Simulation summary

trigonal SnZrS$_{4}$ [P$\bar{3}$m1, no. 164] by DFT-LDA => lowest zone-centre optic mode frequency (negative when imaginary) 34.94 cm^-1
monoclinic Cr$_{3}$KO$_{8}$ [C2/m, no. 12], [001] axis strained uniaxially by -2% by CHGNet 0.3.0 (machine-learned potential) => average volume per atom 16 A^3/atom [measured: unstrained Cr3KO8 (C2/m): volume = 14.85 Å³/atom (diffraction)]
orthorhombic Zn$_{6}$S$_{3}$SeTe$_{2}$ [Pmm2, no. 25] by Stillinger-Weber (force field) => average volume per atom 23 A^3/atom
orthorhombic SiSe$_{2}$, under biaxial strain of +1.5% in the (001) plane, other dimensions fixed by PBEsol+D3 (remark: doubtful: it relaxed to a cell whose proportions differ from the given one's by over 8%) => electron effective mass 0.51 m_e
orthorhombic VZrSi$_{2}$ [Pmmm, no. 47] by GGA-PBE => lowest zone-centre optic mode frequency (negative when imaginary) -103.3 cm^-1
WMoAsP [Pmm2] by GGA-PBE => density of electronic states g(E) within roughly 0.4 eV on either side of the Fermi level 0.470 states/eV per atom
orthorhombic AlGa$_{5}$Sb$_{6}$ [C222, no. 21] by PET-MAD-S 1.6 (machine-learned potential) => average volume per atom 29 A^3/atom
monoclinic InScSi$_{2}$O$_{7}$ [C2/c, no. 15] by r²SCANh (remark: doubtful: it includes the strain energy of another functional's geometry) => energy difference ΔE with respect to the C2 ordered configuration 0.008 meV per atom
tetragonal Bi$_{2}$Se$_{2}$Te [I$\bar{4}$m2, no. 119] by DFT-LDA => computed band-gap energy 0.0 eV [measured: Bi2Se2Te (alloy, R-3m): band gap = 0.25 eV (ARPES at 10-80 K)]
graphite (C) [P6$_{3}$/mmc, no. 194], under biaxial strain of +2% in the (0001) plane, other dimensions fixed by rev-vdW-DF2 => average distance from each atom to its closest neighbor 1.454 Å, distance from carbon to the closest atom in its first coordination shell 1.454 Å, maximum first-shell C–neighbour separation r$_{max}$ 1.454 Å
trigonal TiHf$_{2}$CN$_{2}$ [P3m1, no. 156] by GGA-PBE => density of electronic states g(E) within roughly 0.2 eV on either side of the Fermi level 0.305 states/eV per atom, direction-averaged Drude plasma frequency 5.900 eV, intraband plasma frequency ω$_{p}$ (E ∥ ab) 6.291 eV, c-axis Drude plasma frequency 5.029 eV, directionally averaged resistivity–mean free path product 9.988 10⁻¹⁶ Ω m², in-plane ρλ product 8.888 10⁻¹⁶ Ω m²
cubic PtLi [Pm$\bar{3}$m, no. 221] by r²SCAN => average volume per atom 13 A^3/atom [measured: PtLi (P-6m2): volume = 13.62 Å³/atom (diffraction)]
trigonal ZnHgCdS$_{3}$ [P3m1, no. 156], +2.25% shear deformation between [1$\bar{1}$00] and [11$\bar{2}$0] by GGA-PBE => computed band-gap energy 0.5 eV
tetragonal CdSnMg$_{2}$Se$_{4}$ [P4/mmm, no. 123] by MACE-MPA-0 (machine-learned potential) => average volume per atom 24 A^3/atom
TaW2 [Fmmm], +0.75% uniaxial strain along [010] by EAM (force field) => average volume per atom 16 A^3/atom
K5CuSb2 [R-3m], +2.4% biaxial strain in the (0001) plane by GGA-PBEsol (remark: doubtful) => one-third of the trace of the high-frequency dielectric tensor 6.917, orientationally averaged refractive index in the long-wavelength limit 2.630
trigonal WVSe$_{2}$Te$_{2}$ [P3m1, no. 156] by PBE+D3(BJ) => mass density 8.294 g/cm3, average distance from each atom to its closest neighbor 2.573 Å, cell parameter a 3.396 Å, c lattice constant 12.98 Å, V-site bond length averaged over the 6 nearest neighbours 2.580 Å
cubic Al$_{3}$ScN$_{4}$ [P$\bar{4}$3m, no. 215] by LAK => average volume per atom 12 A^3/atom
cubic Co$_{5}$CuS$_{8}$ [F$\bar{4}$3m, no. 216], under biaxial strain of +0.5% in the (111) plane by GGA-PBEsol => computed band-gap energy 0.0 eV
monoclinic PbAg$_{4}$SrO$_{4}$ [C2, no. 5] by GGA-PBE => electron effective mass 0.74 m_e
rhombohedral NbTaLi$_{2}$O$_{6}$ [R3, no. 146], under biaxial strain of -2% in the (0001) plane by GGA-PBEsol => strain perpendicular to the (0001) plane 1.269 %
tetragonal VLaNaO$_{4}$ [I4mm, no. 107], ferromagnetic (001) sheets with alternating magnetization by GGA-PBE => average volume per atom 13 A^3/atom
hexagonal ZrSiC$_{2}$ [P6$_{3}$mc, no. 186] by GGA-PBEsol => electron effective mass 0.45 m_e
S [P3221] by PBE+D3(BJ) => average volume per atom 24 A^3/atom [measured: S (Fddd): volume = 25.76 Å³/atom (298 K, diffraction)]